DFT results

formula & symmetry & measured & method & result \\
\hline
SnCl$_{2}$·H$_{2}$O & P2$_{1}$2$_{1}$2$_{1}$ & - & HSE06 hybrid DFT & theoretical VBM–CBM gap 4.24 eV \\
CuGaSi2P4 & Pmn21 & - & r2SCAN meta-GGA & low-frequency dielectric constant 12.4 \\
Zr3ON2 & P-3m1 & - & r2SCAN meta-GGA & magnetization M 0.00 Bohr magnetons per atom \\
rhombohedral yttrium oxide fluoride & R$\bar{3}$m & volume = 13.10 Å³/atom (diffraction) & HSE06 hybrid DFT & V/N 13.1 Å³ per atom \\
RbBi2F7 & Pmmn & - & DFT (PBEsol) & electronic contribution to the dielectric constant 2.86; frequency of the lowest Γ-point optical mode 21 1/cm; highest optical phonon frequency for q → 0 including the nonanalytic term 445 1/cm; birefringence Δn at zero frequency 1.99; lowest polar phonon frequency 40 1/cm \\
cubic antiperovskite Ca$_{3}$GeO & - & - & r2SCAN meta-GGA & mass density 3.33 g/cm3; formation energy with respect to competing phases -20 meV/atom; cohesive energy 4.34 eV per atom \\
BaAu$_{2}$H$_{4}$ & P$\bar{3}$m1 & - & r2SCAN meta-GGA & mass density 8.36 g/cm3; cohesive energy 2.95 eV per atom; N(E$_{F}$) 0.083 per eV per atom \\
W$_{2}$Te$_{3}$O$_{15}$ & P2/c & - & r2SCAN meta-GGA & magnetization M 0.00 Bohr magnetons per atom \\